Calculated properties

compound & symmetry & case & functional & result & measured \\
\hline
Hf$_{3}$B$_{2}$N & P$\bar{3}$m1, #164 & uniaxially strained by +2.4% along [0001], zero transverse strain & DFT-PBEsol & computed bandgap 0.00 eV & - \\
Sr$_{2}$FeAsO$_{6}$ & I4/m, #87 & AFM, alternating (110) planes & DFT-PBEsol & unit-cell edge length a 5.452 Å; lattice parameter c 7.664 Å; density ρ 5.861 g/cm³; mean NN distance 2.030 Å & - \\
BaSnO3 & R-3 & at 10 GPa & vdW-DF2 & cell volume per atom 15.9 Å³/atom & BaSnO3 (Pm-3m) at ambient pressure: volume 13.87 Å³/atom (diffraction) \\
FePd$_{2}$Au intermetallic & R$\bar{3}$m, #166 & - & PBEsol+SOC & total magnetic moment per atom 0.89 Bohr magnetons per atom & - \\
In$_{8}$Sb$_{2}$AsP$_{3}$ & Pm, #6 & - & r2SCAN+rVV10 & cell volume per atom 24.0 Å³/atom & - \\
Ga7AlAs2Sb6 & Pm & +0.8% biaxial strain in the (001) plane & hybrid DFT (HSE06) & computed smallest direct gap 0.397 eV & - \\
Mo5Ge3 & I4/mcm & -1.5% uniaxial strain along [110] & PET-OMat-S (machine-learned potential) & cell volume per atom 15.2 Å³/atom & - \\
Fe3Al2Ga & P-3m1 & - & PBEsol+DMFT & largest long-lived d-shell local moment in the paramagnetic state 0.645 μB; largest instantaneous d-shell moment m$_{inst}$ 1.768 μB; quasiparticle mass enhancement 1.745 & - \\